Crystal, Symmetry, Case, Functional, Remark, Result, lab value
Cl₆CsGeSb, "P312, no. 149", -, DFT-PBEsol, -, computed minimum direct energy gap 3.015 eV, -
TaNbNi₄Al₆ intermetallic, "I4/mmm, no. 139", -, DFT-PBEsol, -, D(E) averaged from about 0.4 eV below to about 0.4 eV above E_F 0.425 states/eV per atom; Voigt–Reuss–Hill shear modulus 82.65 GPa; VRH Young's modulus 213.2 GPa; c11 267.2 GPa; c12 105.8 GPa; c13 142.0 GPa, -
Sn4S6TeSe, P3m1, -, DFT-r2SCAN, doubtful: it includes the strain energy of another functional's geometry, formation energy per atom -0.4 eV atom⁻¹, -
lead magnesium mercury telluride (PbMg₂HgTe₄), "P2/m, no. 10", -, PET-OMat-S (machine-learned potential), -, cell volume per atom 30 Å³ per atom, -
B₂CaO₆Sn, "R3̄c, no. 167", -, DFT-HSE06, -, cell volume per atom 11 Å³ per atom, B2CaO6Sn (R-3): volume = 10.96 Å³/atom (diffraction)
AgGaHg₂S₃Se, "Cm, no. 8", -, DFT-PBEsol, doubtful: the gap is so narrow that the bands may be crossed or inverted, computed energy band gap 0.0 eV, -
B₇N₄P₃, "I4̄m2, no. 119", at 1.5 GPa, DFT-r2SCAN, without LO-TO splitting, highest Γ-point phonon frequency 1081 cm⁻¹, -
CMo₂N₂Ti, "P3m1, no. 156", -, mBEEF, -, magnetization M 0.1 μB/atom, -
GaAl3Sb3As, Pmm2, -, PET-MAD-S 1.6 (machine-learned potential), -, formation energy per atom -0.3 eV atom⁻¹, -
NaLiZrF6, P312, -, DFT-HSE06, -, computed minimum direct energy gap 9.382 eV; Voigt–Reuss–Hill shear modulus 16.41 GPa; VRH Young's modulus 41.83 GPa; c11 63.97 GPa; c12 27.92 GPa; c13 17.35 GPa, -
potassium sodium iridium hydride (K₂NaIrH₆), "Fm3̄m, no. 225", -1.6% (110) biaxial strain, DFT-PBEsol, -, energy difference ΔE with respect to the unstrained lattice 1.492 meV per atom; mean in-plane stress σ_∥ (positive = tensile) -1.206 GPa, -
TiCo₇ intermetallic, "Fm3̄m, no. 225", -, DFT-PBEsol, without LO-TO splitting, highest Γ-point phonon frequency 296 cm⁻¹, -
α-quartz O₂Si, "P3₂21, no. 154", -, DFT-PBEsol, doubtful, directionally averaged linear coefficient of thermal expansion (CTE) at 300 K 14.11 ×10⁻⁶ K⁻¹, "linear thermal expansion coefficient = 13 10⁻⁶/K (quartz, 293 K)"
indium sulfide (In₂S₃), "C2/m, no. 12", -, DFT-r2SCAN, -, low-frequency dielectric constant 26, In2S3 (I41/amd): static permittivity = 13.5
CoITe, "Pmmn, no. 59", -, DFT-HSE06, doubtful: it includes the strain energy of another functional's geometry, formation energy per atom -0.2 eV atom⁻¹, -
sodium rubidium thallium fluoride (NaRb₂TlF₆), "R3̄, no. 148", -, r2SCAN+rVV10, doubtful, orientationally averaged effective hole mass (harmonic average) 7.108 m0, -
MgPtCuIn, F-43m, -, DFT-r2SCAN, -, D(E) averaged from about 0.2 eV below to about 0.2 eV above E_F 0.279 states/eV per atom; mean Fermi velocity ⟨v_F⟩ 11.87 10⁵ m/s; ħω_p (directional average) 7.949 eV; direction-averaged ρλ 9.264 10⁻¹⁶ Ω m², -
copper scandium oxide (CuSc₂O), "R3m, no. 160", -, LDA+U, -, D(E) averaged from about 0.2 eV below to about 0.2 eV above E_F 0.787 states/eV per atom; mean Fermi velocity ⟨v_F⟩ 2.502 10⁵ m/s, -
AlAsGa₄P₄, "Imm2, no. 44", -1.6% (010) biaxial strain, DFT-HSE06, -, computed energy band gap 1.9 eV, -
ZrHfZn, I4mm, on the lattice of ZrTiZn, DFT-PBEsol, -, D(E) averaged from about 0.2 eV below to about 0.2 eV above E_F 0.943 states/eV per atom; mean Fermi velocity ⟨v_F⟩ 3.608 10⁵ m/s, -
WTi intermetallic, "Fd3̄m, no. 227", -, PBEsol+DMFT, -, largest paramagnetic-state d-shell local moment at long times 0.260 μ_B; maximum instantaneous local moment of a d shell 1.634 μ_B; effective mass enhancement 1.164, -
N₂SeTi₂, "P3̄m1, no. 164", -, WC, -, computed energy band gap 0.0 eV, -
SrPt₂Al₉ intermetallic, "P6/mmm, no. 191", constrained to the SrCo₂Al₉ lattice, WC, -, D(E) averaged from about 0.4 eV below to about 0.4 eV above E_F 0.339 states/eV per atom, -
L12 Al₃Ti, -, -, GW (G0W0@PBE), -, D(E) averaged from about 0.2 eV below to about 0.2 eV above E_F 0.621 states/eV per atom; mean Fermi velocity ⟨v_F⟩ 5.250 10⁵ m/s, -
Cs2AgTlCl6, Fm-3m, -, DFT-PBEsol, -, formation energy per atom -1.3 eV atom⁻¹, -
BaPb₂ intermetallic, "P3̄m1, no. 164", -, DFT (LDA), -, wavenumber of the lowest-lying optical phonon at the Brillouin zone centre (negative if imaginary) 81.09 cm⁻¹, -
cesium sodium copper oxide (CsNa₂CuO₂), "I4/mmm, no. 139", -, optB88-vdW, -, computed minimum direct energy gap 2.357 eV, -
tantalum silicide (Ta₅Si), "P2/m, no. 10", -, DFT-r2SCAN, doubtful, D(E) averaged from about 0.4 eV below to about 0.4 eV above E_F 0.726 states/eV per atom; largest normal-mode wavenumber at the simulation cell's Brillouin-zone center 317.0 cm⁻¹, -
barium lutetium bismuth oxide (Ba₂LuBiO₆), "R3̄, no. 148", -, DFT-HSE06, -, computed minimum direct energy gap 3.522 eV, -
BaScHg2Al2, P-3m1, -, DFT-HSE06, -, cell volume per atom 25 Å³ per atom, -
alpha-AlLiO₂, -, -, PET-OMat-S (machine-learned potential), -, "directionally averaged lattice thermal conductivity κ_L at 300 K 17.54 W/mK; 300 K lattice thermal conductivity (LTC) transverse to the c axis 22.18 W/mK; κ_L along the c axis at 300 K 8.269 W/mK; isotopically pure lattice thermal conductivity κ_pure at 300 K, averaged over x, y and z 17.95 W/mK", "AlLiO2 (P41212): thermal conductivity = 13.5 W/(m K) (300 K, experimental value quoted from Ortiz et al.)"
Ag3InCu2Sn2, Amm2, -, DFT-PBEsol, -, cell volume per atom 18 Å³ per atom, -